DFT results

2H-SiC; GW (G0W0 from PBE); computed minimum direct band gap: 4.988 eV; vs lab value: SiC (3C, F-43m): smallest direct gap = 6.0 eV (298 K)
β-Ge$_3$N$_4$ (P6$_3$/m), under biaxial strain of +1.2% in the (0001) plane; PW91; computed minimum direct band gap: 1.716 eV
alpha-Ga$_2$O$_3$ (R-3c); DFT-PBEsol; Hill-averaged shear modulus G$_H$: 95.84 GPa; VRH-averaged elastic modulus E: 251.0 GPa; ΔE (vs. C2/m phase): 7.13 meV per atom; vs lab value: Ga2O3 (R-3c): Young's modulus = 283.4 GPa (film, (0001) face, nanoindentation); Ga2O3 (β, C2/m): shear modulus = 88 GPa (single crystal)
GeSnSe$_4$, sheet; DFT-PBEsol; ionization potential (IP): 5.7 eV
Lu$_2$GaScO$_6$ (P-6m2); mBJ; computed minimum direct band gap: 4.247 eV
Au2PTe3I2 (Pm), +2% biaxial strain in the (001) plane, other dimensions held; DFT-PBE; electronic DOS in a window of about ±0.2 eV centered on the Fermi energy: 0.359 states/eV per atom; E$_{strained}$ − E$_{unstrained}$: 6.509 meV per atom; average of the two in-plane principal stresses (tension taken as positive): 1.631 GPa
SSeTe5Zn7 (Cm, No. 8); SCAN (remark: doubtful: it includes the strain energy of another functional's geometry); heat of formation: -0.6 eV per atom
HgMn$_3$Te$_4$ (P-3m1), ferromagnetic; DFT (LDA); electronic DOS in a window of about ±0.4 eV centered on the Fermi energy: 0.712 states/eV per atom; spin polarisation near the Fermi level: -11.07 %; highest spin magnetic moment among all atomic sites: 3.557 μ_B